Comparing methods with experiment: volume

Bi13O20 (I23)
- calculated, r²SCAN+rVV10: 16.26 Å³/atom
- calculated, DFT-HSE06: 16.8 Å³/atom
- calculated, DFT-r2SCAN: 16.66 Å³/atom
- expt.: 16.32 Å³/atom (diffraction)

Cs3NdCr3O12 (C2/c)
- calculated, DFT-r2SCAN: 19.14 Å³/atom
- expt.: 18.92 Å³/atom (diffraction)

Tb2CuGe4O12 (P-1)
- calculated, DFT-r2SCAN: 13.28 Å³/atom
- calculated, r²SCAN+U: 13.29 Å³/atom
- calculated, DFT-HSE06: 13.4 Å³/atom
- calculated, DFT-PBE: 13.81 Å³/atom
- expt.: 13.33 Å³/atom (diffraction)

Cs2P3Se6 (P21/c)
- calculated, r²SCAN+rVV10: 31.82 Å³/atom
- expt.: 31.51 Å³/atom (100 K, diffraction)

NiAu2(CN)8·8H2O (P-1)
- calculated, r²SCAN+rVV10: 11.66 Å³/atom
- expt.: 12.43 Å³/atom (293 K, diffraction)

Sm4N2S3 (C2/m)
- calculated, DFT-PBE: 23.02 Å³/atom
- calculated, r²SCAN+rVV10: 22.54 Å³/atom
- calculated, DFT-r2SCAN: 22.82 Å³/atom
- expt.: 22.37 Å³/atom (diffraction)

Cs2LiMn(CN)6 (Fm-3m)
- calculated, SevenNet-0 (machine-learned potential): 19.54 Å³/atom
- calculated, DFT-r2SCAN: 18.74 Å³/atom
- calculated, DFT-PBE: 19.25 Å³/atom
- expt.: 18.96 Å³/atom (diffraction)

C6H4F3N (P212121)
- calculated, r²SCAN+rVV10: 9.99 Å³/atom
- expt.: 10.79 Å³/atom (200 K, diffraction)

Pb8O5(AsO4)2 (C2/m)
- calculated, DFT-r2SCAN: 18.09 Å³/atom
- expt.: 17.71 Å³/atom (diffraction)

alpha-ZrI2 (P21/m)
- calculated, PET-MAD-S 1.6+D3(BJ) (machine-learned potential): 31.91 Å³/atom
- calculated, vdW-DF3-opt2: 31.46 Å³/atom
- calculated, HSE06+D3: 32.4 Å³/atom
- calculated, r²SCAN+D3(BJ): 32.21 Å³/atom
- calculated, rVV10: 32.69 Å³/atom
- expt.: 31.61 Å³/atom (diffraction)

Ca2Pt3O8 (R-3m)
- calculated, DFT-HSE06: 13.09 Å³/atom
- calculated, DFT (LDA): 12.79 Å³/atom
- calculated, r²SCAN+rVV10: 13.07 Å³/atom
- calculated, DFT-r2SCAN: 13.21 Å³/atom
- calculated, DFT-PBE: 13.58 Å³/atom
- expt.: 13.13 Å³/atom (diffraction)

RhSn (P213)
- calculated, DFT (LDA): 16.53 Å³/atom
- calculated, DFT-r2SCAN: 17.11 Å³/atom
- calculated, DFT-PBEsol: 16.87 Å³/atom
- calculated, BEEF-vdW: 17.86 Å³/atom
- calculated, PET-OMat-S (machine-learned potential): 17.61 Å³/atom
- expt.: 16.92 Å³/atom (diffraction)
- expt.: 16.90 Å³/atom (diffraction)